| Compound | Symmetry | System | Functional | V/N [Å^3/atom] | experimental value |
|---|---|---|---|---|---|
| ZnMnAs | P4/nmm, tetragonal | - | DFT-r2SCAN | 16.1 | - |
| SrMnP2O8 | C2/c, monoclinic | - | r2SCAN+U | 12.3 | - |
| NbTaN2 | Pmm2, orthorhombic | treated as non-magnetic | DFT-r2SCAN | 10.8 | - |
| TcVBr2Cl4 | C2, monoclinic | - | r2SCAN+U+rVV10 | 24.4 | - |
| CoLiBO3 | P-1, triclinic | - | r2SCAN+U | 9.7 | - |
| CoMnSi | P-3m1, trigonal | - | r2SCAN+rVV10 | 10.8 | CoMnSi (Pnma): volume 12.34 Å³/atom (diffraction) |
| FeNiNa2O4 | P2/c, monoclinic | - | r2SCAN+U | 10.2 | - |
| Mg2PtSi | P63/mmc | - | DFT-r2SCAN | 17.2 | volume 16.73 Å³/atom (diffraction) |
| ZnGdAsO | P4/nmm, tetragonal | - | DFT-r2SCAN | 17.5 | - |
| Ni2USi2 | I4/mmm, tetragonal | - | DFT-PBE | 14.9 | volume 15.01 Å³/atom (diffraction) |
| FeMnLiO4 | Imma, orthorhombic | - | r2SCAN+U | 10.1 | - |
| CrMnNaF6 | P321, trigonal | - | r2SCAN+U | 12.5 | volume 12.98 Å³/atom (diffraction) |
| KLi6TaO6 | R-3m | - | DFT-r2SCAN | 9.9 | - |
| RbTl3Br4 | P3m1 | - | DFT-r2SCAN | 39.8 | - |
| LiPdVO4 | Imma | - | r2SCAN+U | 12.7 | - |
| AsS2BrF6 | P1, triclinic | - | r2SCAN+D4 | 17.0 | - |
| U2LaTe6 | Immm, orthorhombic | - | DFT-PBE | 32.3 | - |
| Bi2CsBS5 | P2_1/m, monoclinic | - | r2SCAN+rVV10 | 25.4 | - |
| beta-manganese(II) pyrovanadate | - | - | DFT-r2SCAN | 12.4 | volume 12.85 Å³/atom (diffraction) |
| marcasite sodium hyperoxide | - | - | DFT-PBE | 13.9 | volume 13.53 Å³/atom (diffraction) |
| SiAs2O5 | P-42_1m, tetragonal | - | r2SCAN+rVV10 | 16.2 | - |
| AlZnBa2Si2 | P-6m2, hexagonal | - | DFT-r2SCAN | 27.4 | - |
| Ni4As3P5 | R3, rhombohedral | - | DFT-PBEsol | 14.0 | - |
| Hf3Sc4O12 | R3, rhombohedral | - | DFT-r2SCAN | 11.5 | - |